When electrons in BaBPO5 [P3121] is calculated with HSE06 + spin-orbit coupling, the Seebeck coefficient S at T = 600 K and doping concentration 1e+18 cm⁻³ is -490 uV/K, the Seebeck coefficient S at T = 600 K and doping concentration 1e+19 cm⁻³ is -295 uV/K and the Seebeck coefficient S at T = 600 K and doping concentration 1e+20 cm⁻³ is -122 uV/K.

We ran PBEsol on hexagonal WCo$_{7}$ [P$\bar{6}$m2] and found that its bulk resistivity at room temperature is 27.0 μΩ cm.

When orthorhombic silicon diselenide is calculated with r²SCAN+rVV10, the highest phonon frequency ω$_{max}$ is 523 cm⁻¹, the mean phonon frequency is 217 cm⁻¹, the Debye temperature from the mean phonon frequency is 416 K, the widest phononic band gap is 93 cm⁻¹, the zero-point energy correction is 40.3 meV per atom and the c$_{v}$ at 298 K is 0.355 J g⁻¹ K⁻¹.

In the lab, RbPrTe4 (P4/nbm) shows a volume of 36.39 Å³/atom (diffraction). When tetragonal RbPrTe$_{4}$ [P4/nbm] is calculated with r²SCAN+rVV10, the V/N is 36.6 Å3/atom.

We ran r²SCAN + spin-orbit coupling on hexagonal ZrO [P-62m] (remark: The undoped crystal's own electrons and holes change the coefficient by 10 μV/K or more up to 10²⁰ per cm³ at 300 K, up to 10²¹ at 600 K and up to 10²¹ at 900 K, and the second set's often at heavier doping and lower temperature too. Those values hang on the overlap, and on giving electrons and holes the same relaxation time. r2SCAN can close a real gap. HSE06 gives these bands no gap) and found that its number density of carriers of each sign without doping at 300 K is 7.9e+19 per cm³, its number density of carriers of each sign without doping at 600 K is 9.6e+19 per cm³ and its number density of carriers of each sign without doping at 900 K is 1.3e+20 per cm³.

When ZnCl2 [I-42d] is calculated with r²SCAN+rVV10 and r²SCAN, the phonon frequency ω of the mode with the highest Raman intensity is 234 cm⁻¹, the strongest Raman peak area as % of total spectral area is 52, the scattering efficiency of the most intense Raman band is 150 ×10⁻⁹ per cm per sr, the Raman efficiency summed over all modes is 290 ×10⁻⁹ per cm per sr and the mean ε$_{∞}$ is 3.00.

We ran r²SCAN+U+rVV10 on Sr2FeO3Br [P4/nmm] and found that its Br c-axis RMS displacement at 298 K is 0.109 Å and its root mean square atomic displacement (Br, ⊥ c, 298 K) is 0.095 Å.

We ran r2SCAN on orthorhombic HgBeS$_{2}$ [Pna2$_{1}$] (for T = 600 K) and found that its frequency at 50% cumulative lattice thermal conductivity for 100 nm grains is 52 cm⁻¹ and its frequency at 90% cumulative lattice thermal conductivity for 100 nm grains is 241 cm⁻¹.

We ran r2SCAN on triclinic LaVN$_{3}$ [P1] (remark: signs depend on the cell's orientation) and found that its piezoelectric constant d11 is 4.9 pC/N, its piezoelectric constant d12 is -6.1 pC/N, its piezoelectric constant d13 is 4.9 pC/N, its piezoelectric constant d14 is -5.2 pC/N, its piezoelectric constant d15 is -16.4 pC/N and its piezoelectric constant d16 is 20.4 pC/N.

When electron transport in tetragonal Sr$_{2}$Ca$_{2}$Bi$_{2}$O [I4/mmm] is calculated with r²SCAN + spin-orbit coupling (remark: The undoped crystal's own electrons and holes change the coefficient by 10 μV/K or more up to 10¹⁸ per cm³ at 900 K, and the second set's often at heavier doping and lower temperature too. Those values hang on the gap, and on giving electrons and holes the same relaxation time. r2SCAN usually makes a gap too narrow. HSE06 gives these bands a gap of 0.76 eV), the (PF/τ)_max (300 K) is 2.6 ×10¹⁰ W/(m K² s), the (PF/τ)_max (600 K) is 8.3 ×10¹⁰ W/(m K² s) and the (PF/τ)_max (900 K) is 19 ×10¹⁰ W/(m K² s).

We ran HSE06 + spin-orbit coupling on hole transport in monoclinic SrTi$_{2}$O$_{5}$ [C2] and found that its Seebeck coefficient S at T = 900 K and doping concentration 1e+18 cm⁻³ is 750 uV/K, its Seebeck coefficient S at T = 900 K and doping concentration 1e+19 cm⁻³ is 551 uV/K, its Seebeck coefficient S at T = 900 K and doping concentration 1e+20 cm⁻³ is 352 uV/K and its Seebeck coefficient S at T = 900 K and doping concentration 1e+21 cm⁻³ is 146 uV/K.

We ran PBEsol + spin-orbit coupling on L12 LaPb$_{3}$ and found that its highest phonon energy ħω_max is 15 meV.